Calculated properties

AuGeBi (P3m1) by optB86b-vdW → ΔHf 0.0 eV per atom
SnInF5 (Immm), biaxial ε∥ = +1.5%, (001) plane by AM05 → average volume per atom 21 Å³ per atom
SiGeCl4 (Pmn21), +2% biaxial strain in the (100) plane by rVV10 → average volume per atom 29 Å³ per atom
Pd3SeS5 (P3m1) by r²SCAN+D3(BJ) → theoretical density 5.809 g/cm^3, mean distance to the closest neighbouring atom 2.411 Å, lattice parameter a 3.588 Å, c-axis lattice parameter 14.32 Å, average nearest-neighbor distance at the 6-coordinate Pd site 2.415 Å
Co4Ni (Immm), +2.4% biaxial strain in the (100) plane, other dimensions held by LDA → average DOS within approximately ±0.2 eV of the Fermi level 1.245 states/eV per atom, spin polarisation in the vicinity of the Fermi level -73.73 %, maximum spin magnetic moment on a single atom 1.643 μ_B
ordered In0.8Ga0.2N (C2/m) by HISS → computed E_gap 2.2 eV [experimental value: In0.8Ga0.2N (alloy, P63mc): band gap 0.98 eV (film, 10 K, photoluminescence)]
SnLaMg (I4/mmm) by r2SCAN (remark: doubtful: the average over energy may be far from the value at the Fermi level itself, and can even change the other way) → average DOS within approximately ±0.2 eV of the Fermi level 0.478 states/eV per atom
Cu2CdGeTe4 (I-42m) by PET-OMAD-S (machine-learned potential) (remark: without LO-TO splitting) → ω_max(Γ) 218 cm⁻¹
GaYTe2 (Amm2) by PET-MAD-S 1.6 (machine-learned potential) → ΔHf -1.1 eV per atom
GaNaAs (C2/m), (001) plane strained biaxially by -3%, remaining dimensions unchanged by BEEF-vdW (remark: doubtful: the pseudopotential, basis or grid may have caused an error) → lowest Γ-point phonon frequency excluding acoustic modes (imaginary reported as negative) 30.95 cm⁻¹
YHTe2 (P21/m) by HSE06+D3 → computed E_gap 1.4 eV
Mn2Co (P-3m1) by r2SCAN (remark: doubtful) → ΔHf 0.0 eV per atom
NiRh2MgC (P4/mmm) by r2SCAN (remark: without LO-TO splitting) → ω_max(Γ) 531 cm⁻¹
Al3P2Sb (P-4m2) by r²SCAN0 → computed lowest direct bandgap 2.091 eV
SrLi2Rb2P2 (R-3m) by MACE-MPA-0 (machine-learned potential) (remark: without LO-TO splitting) → ω_max(Γ) 315 cm⁻¹
Pt2CoSi6 (P-3m1) by PET-OMat-S (machine-learned potential) → ΔHf -0.4 eV per atom
4H-zinc sulphide by r2SCAN → static dielectric constant κ 8 [experimental value: ZnS (sphalerite, F-43m): static permittivity 8.3 (at 10^12 Hz)]
NbTiZrN3 (Imm2) by HSE06 → average DOS within approximately ±0.2 eV of the Fermi level 0.286 states/eV per atom
CuBiHfS4 (Imma) by HSE06 → ΔHf -0.9 eV per atom
Cd4ZnBeS6 (Cm) by PET-OMAD-S+D3(BJ) (machine-learned potential) → aggregate shear-wave velocity VS 2.223 km s⁻¹, Debye temperature ΘD from the average sound velocity 270.0 K
ordered In0.5Al0.25Ga0.25Se (I-42m) by WC (remark: without LO-TO splitting) → ω_max(Γ) 389 cm⁻¹
In2S2Se (R-3m) by r²SCAN+D3(BJ) → hole effective mass (harmonic mean over directions) 0.725 m_0
Cu3N (copper(I) nitride) (Pm-3m), uniaxial strain ε = +1.5% along [111] by r2SCAN → average volume per atom 14 Å³ per atom [experimental value: unstrained Cu3N (Pm-3m): volume 13.87 Å³/atom (diffraction)]
Ga3Hg3Te2SeI3 (P31m) by r²SCAN+D3(BJ) → lowest Γ-point phonon frequency excluding acoustic modes (imaginary reported as negative) 28.14 cm⁻¹